the Mg-Zr-Ru-Rh compound MgZrRuRh (space group F-43m) was studied in BEEF-vdW, where its theoretical Eg equals 0.00 eV.

Within optB88-vdW, germanium phosphide (GeP) (space group P-3m1) is found to have a theoretical Eg of 0.00 eV. In the lab, GeP (C2/m) shows a band gap of 0.9 eV.

Within HSE06, copper molybdate (CuMoO4) (space group Cmcm) is found to have a theoretical Eg of 3.48 eV.

Within HSE03, Ca1 Fe1 Ra1 S6 Sr1 (space group F-43m) (spins ferromagnetic) is found to have a theoretical Eg of 0.00 eV.

Sn3Pb5O8 (tin lead oxide) (space group Cm) was studied in evGW0@r2SCAN, where its theoretical Eg equals 2.46 eV.

chlorine (Cl) (space group I-43m) was studied in r2SCAN+D3(BJ), where its theoretical Eg equals 1.91 eV.

C6H8O5 (space group P2/c) (at 1 GPa) was studied in HSE06+D3, where its theoretical Eg equals 3.94 eV.

Ba2 Cu2 F2 P1 Sb1 (space group P4mm) (on the lattice of Ba2Cu2AsSbF2) was studied in HSE06, where its theoretical Eg equals 0.00 eV.

Within HISS+SOC, NaIn2I3 (sodium indium iodide) (space group Immm) is found to have a theoretical Eg of 2.26 eV.

Within PBEsol, As1 Ga3 P1 Sb1 (space group P3m1) (P3m1 order with 25% unlike pairs) is found to have a theoretical Eg of 0.00 eV.

Within BLYP, Fe2WCSn (space group P4/mmm) is found to have a theoretical Eg of 0.00 eV.

Ba2CaMgCd2N2As2 (space group Cm) was studied in HSE06, where its theoretical Eg equals 0.66 eV.

the W-Cu compound WCu (space group Pmma) (on the lattice of WIr) was studied in WC, where its theoretical Eg equals 0.00 eV.

RbKBa2Sb2 (space group P-6m2) (on the lattice of CsKBa2Sb2) was studied in r2SCAN+SOC, where its theoretical Eg equals 0.73 eV.

Within HSE06+D3(BJ), C4 N4 O4 Sn1 (space group P21/c) is found to have a theoretical Eg of 5.69 eV.

Within PBEsol, ordered SnSe0.625S0.125Te0.25 (space group F222) is found to have a theoretical Eg of 0.00 eV.

Within r2SCAN+D3(BJ), tin monoxide (SnO) (space group Pmn21) (-0.5% biaxial strain in the (100) plane) is found to have a theoretical Eg of 1.64 eV. As measured, unstrained SnO (P4/nmm) has a band gap of 0.7 eV (indirect, approximate).

Within HSE06, CoCuO4 (cobalt copper oxide) (space group I41md) (at 8 GPa) is found to have a theoretical Eg of 0.00 eV.

Within LDA, As2 O10 P1 Ta1 (space group Fmmm) (at 8 GPa) is found to have a theoretical Eg of 1.17 eV.

Within HSE06, Ba3Cd2P4 (barium cadmium phosphide) (space group C2/m) is found to have a theoretical Eg of 0.00 eV.

PtTa2Te6 (space group P-1) was studied in vdW-DF, where its theoretical Eg equals 0.00 eV.

ordered TiCo2In0.5Al0.5 (space group P4/mmm) was studied in LDA, where its theoretical Eg equals 0.00 eV.

Within HSE06, Ta2CrAg (space group P4/mmm) is found to have a theoretical Eg of 0.00 eV.

C14H6Br2O2 (space group P-1) was studied in LDA, where its theoretical Eg equals 1.19 eV.

VSeSN3Cl2 (space group P-1) was studied in HSE06, where its theoretical Eg equals 1.66 eV.

Within r2SCAN+rVV10, C16H11ClO (space group P1) (+1.5% uniaxial strain along [010]) is found to have a theoretical Eg of 2.37 eV.

C5H12O4 (space group I-4) was studied in HSE06+D3, where its theoretical Eg equals 6.90 eV.

Within vdW-DF2, Ba3Mg2Cu2Bi4 (space group P-3m1) (+2% biaxial strain in the (0001) plane, other dimensions held) is found to have a theoretical Eg of 0.00 eV.

Within r2SCAN, the Ti-Ta-W compound TiTaW4 (space group F-43m) is found to have a theoretical Eg of 0.00 eV.

K2SrCd2Te4 (potassium strontium cadmium telluride) (space group C2/m) was studied in r2SCANh, where its theoretical Eg equals 2.25 eV.

the Mg-Pt-Al compound MgPt2Al (space group P4/mmm) (+1% uniaxial strain along [001]) was studied in LDA, where its theoretical Eg equals 0.00 eV.

TiSe5 (titanium selenide) (space group Cmcm) (+2.4% biaxial strain in the (010) plane, other dimensions held) was studied in rev-vdW-DF2, where its theoretical Eg equals 0.00 eV.